DFT results

[EAM (force field)] PtCu₂Al (F4̄3m): c11 = 135.2 GPa, c12 = 136.6 GPa, c44 = 71.72 GPa
[DFT (LDA)] PbZn₃TeSe₃ (Pm): calculated energy band gap = 0.85 eV
[hybrid DFT (HSE06)] W2IrRu (P4/mmm) (remark: without LO-TO splitting): maximum zone-center phonon frequency (no LO-TO splitting) = 220 cm⁻¹
[DFT (r2SCAN)] BaLaS2F (P4/nmm), -1% biaxial strain in the (100) plane (remark: without LO-TO splitting): maximum zone-center phonon frequency (no LO-TO splitting) = 375 cm⁻¹
[DSH] Zn₄S₂SeTe (Amm2): calculated energy band gap = 2.20 eV
[PET-OMAD-S (machine-learned potential)] ordered Sn₀.₂₅Si₀.₇₅ (Fmm2): θD from the mean sound velocity = 336.4 K
[r2SCAN+SOC] CrSi2 (I4/mmm): D(E) averaged from about 0.2 eV below to about 0.2 eV above EF = 0.060 states/eV per atom
[hybrid DFT (HSE06)] Mg₂Mn₂S₃Se (R3m) (remark: not the ground state): volumetric mass density = 2.939 g/cc, nearest-neighbor distance averaged over all atoms = 2.458 Å, cell parameter a = 4.056 Å, lattice parameter c = 39.69 Å, average nearest-neighbor distance at the 4-coordinate Mn site = 2.488 Å
[DFT (r2SCAN)] Sc4PAsBi2 (P2/m), at 1.5 GPa: atomic volume = 22.7 Å3/atom
[HISS+SOC] ZrPdCu (I4mm): D(E) averaged from about 0.2 eV below to about 0.2 eV above EF = 0.331 states/eV per atom, mean carrier speed at the Fermi energy = 5.836 10⁵ m/s
[LDA+SOC] Ni₂AuZn (Cmmm) (remark: doubtful: the average over energy may be far from the value at the Fermi level itself, and can even change the other way): D(E) averaged from about 0.2 eV below to about 0.2 eV above EF = 0.634 states/eV per atom
[rSCAN] TiRh₃ (Pm3̄m): atomic volume = 14.0 Å3/atom [lab value: volume 13.96 Å³/atom (diffraction)]
[MS-PBEl] La₂Ru₂GeSi (P4mm), at 2 GPa: D(E) averaged from about 0.2 eV below to about 0.2 eV above EF = 0.749 states/eV per atom
[DFT-PBEsol] K₃AuO₂ (Ibam), on the lattice of K3AgO2: lowest optical phonon frequency at Γ (imaginary shown as negative) = 45.98 cm⁻¹
[DFT-PBEsol] Cd₆Te₅Se (Cm): calculated minimum direct energy gap = 0.470 eV
[PBEsol+SOC] CoCu₅ (C2/m): net spin moment = 0.25 μ_B/atom
[EAM (force field)] ZrTaW₈ (P1̄): bulk modulus B0 = 269 GPa
[DFT (LDA)] PbSnSSe (P2/m), -1% uniaxial strain along [100]: elastic strain energy = 0.502 meV per atom, σ (uniaxial, tension positive) = -0.620 GPa
[MACE-MPA-0 (machine-learned potential)] Rb₂Cs₂OBr₂ (I4/mmm): lowest optical phonon frequency at Γ (imaginary shown as negative) = 24.93 cm⁻¹
[DFT (r2SCAN)] SbNO (P3₂) (remark: doubtful: two programs disagree under PBEsol): formation enthalpy = -0.08 eV atom⁻¹
[DFT-PBEsol] AlB2-type ScB₂ (P6/mmm), +3% uniaxial strain along [0001], other dimensions held: D(E) averaged from about 0.2 eV below to about 0.2 eV above EF = 0.326 states/eV per atom, mean carrier speed at the Fermi energy = 5.982 10⁵ m/s, elastic strain energy = 10.11 meV per atom, σ (uniaxial, tension positive) = 10.79 GPa
[PET-OMat-S (machine-learned potential)] CaNi₄GeP₂ (P4/mmm): bulk modulus B0 = 125 GPa
[DFT (r2SCAN)] 2H-Si: atomic volume = 20.1 Å3/atom [lab value: Si (Fd-3m): volume 20.02 Å³/atom (diffraction)]
[DFT (r2SCAN)] ZrV₂GaN (Cmcm): atomic volume = 13.4 Å3/atom